crystal & space group & case & experiment & functional & remark & magnetic moment [μB/atom] \\
\hline
monoclinic Ag$_5$V & P2/m, monoclinic & - & - & PBEsol & - & 0.00 \\
orthorhombic Ag$_3$Se$_4$V & Ima2, orthorhombic & - & - & PBEsol & - & 0.04 \\
orthorhombic Ag$_2$CoCu$_6$Ni$_6$ & Fmm2, orthorhombic & at p = 6 GPa & - & PBEsol & - & 0.29 \\
monoclinic Cu$_2$Mn$_2$O$_6$Te & C2/m, monoclinic & - & - & SOGGA & not the ground state & 0.73 \\
trigonal BaO$_6$RuTi & P312, trigonal & - & - & r2SCAN & - & 0.22 \\
tetragonal NpPSe & P4/nmm, tetragonal & - & - & LDA & - & 1.12 \\
triclinic CrF$_6$Pt & P$\bar{1}$, triclinic & ferromagnetic (010) planes stacked antiferromagnetically & - & PBEsol & - & 0.00 \\
tetragonal CoRuSi & P4/nmm, tetragonal & - & - & PBEsol+SOC & - & 0.16 \\
W3VS8 & P-6m2 & - & - & BEEF-vdW & - & 0.07 \\
Ru2Ir9Co & P4/mmm & +1% biaxial strain in the (100) plane & - & r2SCAN & doubtful & 0.18 \\
tetragonal InPt$_2$U$_2$ & P4/mbm, tetragonal & - & - & r2SCAN & not the ground state & 0.98 \\
orthorhombic FeNi$_2$Pd$_6$ & Fmmm, orthorhombic & - & - & r2SCAN & - & 0.78 \\
tetragonal ScTi$_4$Tl$_5$ & P4/mmm, tetragonal & - & - & r2SCAN & - & 0.03 \\
monoclinic Ca$_2$O$_6$RhZn & C2/m, monoclinic & at p = 10 GPa & - & r2SCAN & doubtful: two programs disagree under PBEsol & 0.30 \\
NpNi2 & R-3m & - & NpNi2 (cubic Laves phase (MgCu2 type), Fd-3m): saturation moment per atom = 0.333 μB (magnetization) & PBEsol & - & 0.00 \\
monoclinic IrU & P2$_1$/c, monoclinic & [010] axis strained by +4.5%, remaining dimensions unchanged & unstrained IrU (P21/c): saturation moment per atom = 0.25 μB (2 K, magnetisation along the easy axis) & PBEsol & - & 0.75 \\